First-principles data

Crystal	Space group	System	Method	Remark	Result	experimental value
MoSe2	-	sheet, -2% biaxial strain in its plane	HSE06@PBE	-	calculated minimum direct band gap 2.157 eV	-
ordered Rb$_{0.5}$K$_{1.5}$MnF$_6$	#115	-	PBE+U	-	volume per atom 16.8 Å3/atom	-
beta-GeTe	-	-	r2SCAN+rVV10	-	ΔE$_f$ -0.02 eV/atom	GeTe (R3m): formation enthalpy = -7.8 kcal/mol (298 K)
WSSe	-	two-dimensional structure, in-plane ε$_{xx}$ = ε$_{yy}$ = +1%	GGA-PBE	doubtful	CBM depth below vacuum 4.26 eV	-
ZrTaCu$_2$	#99	-	GGA-PBEsol	-	average DOS within approximately ±0.4 eV of the Fermi level 0.884 states/eV per atom	-
MoTiTe$_4$	#123	-	WC	-	net spin moment 0.39 μB per atom	-
ordered In$_{0.5}$Ga$_{0.5}$Te	#140	+1.2% (001) biaxial strain	GGA-PBEsol	-	a-axis length 8.364 angstrom; c-axis length 6.636 angstrom; mass density 6.291 g/cm^3; average nearest-neighbor distance 2.823 angstrom; shortest Te–neighbor distance in the first coordination shell 2.658 angstrom; d$_{max}$ from Te to its first coordination shell 2.658 angstrom	-
ThRu2	Fd-3m	-1% biaxial strain in the (001) plane	CHGNet 0.3.0 (machine-learned potential)	-	volume per atom 18.8 Å3/atom	unstrained ThRu2 (Fd-3m): volume = 18.67 Å³/atom (diffraction)
antifluorite Mg$_2$Sn	#225	P = 1.5 GPa	PBE+D3(BJ)	-	calculated E$_{gap}$ 0.00 eV	Mg2Sn (Fm-3m) at ambient pressure: band gap = 0.34 eV
W2Mo3	R-3m	at 2.5 GPa	rSCAN	-	average DOS within approximately ±0.2 eV of the Fermi level 0.725 states/eV per atom	-
Pb2SSe	R3m	-	r²SCAN	-	calculated minimum direct band gap 1.399 eV	PbS0.5Se0.5 (alloy, Fm-3m): band gap = 0.33 eV (300 K)
hexagonal MnTe	-	-2% (0001) biaxial strain	DFT-LDA	-	Fermi velocity averaged over the Fermi surface 3.178 10⁵ m/s; highest spin magnetic moment among all atomic sites 4.012 μ_B	unstrained MnTe (NiAs type, P63/mmc): ordered moment = 5 μB (for Mn)
NbWSi$_4$	#12	+0.75% (100) biaxial strain	GGA-PBE	-	d$_{max}$ from Si to its first coordination shell 2.723 angstrom; out-of-plane strain ε$_⊥$ for the (100) orientation -0.300 %	-
Ba$_2$TiOF$_6$	#9	uniaxially strained by +3% along [010], zero transverse strain	GGA-PBEsol	-	elastic strain energy 3.567 meV/atom; uniaxial stress (tension positive) 2.483 GPa	-
Nb5Ge3	I4/mcm	-	PET-OMat-S (machine-learned potential)	-	volume per atom 17.0 Å3/atom	-
YTiS$_3$	#221	-	GGA-PBE	doubtful	average DOS within approximately ±0.2 eV of the Fermi level 0.379 states/eV per atom	-
ZrSSe	-	two-dimensional structure	rev-vdW-DF2	-	mean 2D Young's modulus 70.86 N/m	-
Mg2CrMoO8	I-4m2	-	MS2	doubtful: it includes the strain energy of another functional's geometry	ΔE$_f$ -2.12 eV/atom	-
Fe$_3$Pt$_2$	#139	-	TPSS	-	net spin moment 1.75 μB per atom	-
Mn$_3$Sb	#221	-	SevenNet-l3i5 (machine-learned potential)	-	Voigt–Reuss–Hill shear modulus 89.26 GPa; polycrystalline Young's modulus (Hill) 231.4 GPa; C$_{11}$ 286.3 GPa; C$_{12}$ 140.5 GPa; C$_{44}$ 102.2 GPa; Hill-averaged Poisson ratio 0.296	-
Sb$_2$O$_3$	#227	-	DFT-LDA	-	calculated E$_{gap}$ 2.94 eV	band gap = 4.2 eV (senarmontite)
GaN	-	sheared by +1.8% between the [0001] and [11-20] axes	PET-OMAD-S (machine-learned potential)	-	elastic strain energy 1.029 meV/atom; shear stress component 1.588 GPa	-
KCrSe2	R-3m	+1.5% biaxial strain in the (0001) plane, other dimensions held	PW91	-	highest spin magnetic moment among all atomic sites 3.149 μ_B	-
Sc2Ge2Te5	P-3m1	-0.8% biaxial strain in the (0001) plane	HSE	-	calculated E$_{gap}$ 0.93 eV	-